Computed values

LaTe (P63/mmc) by r2SCAN+rVV10 => volume per atom 33.9 Å³ per atom; vs experimental value: LaTe (Fm-3m): volume = 32.91 Å³/atom (diffraction)
B2 HoHg by r2SCAN meta-GGA => average QTAIM charge of Ho 1.56 e, average QTAIM charge of Hg -1.56 e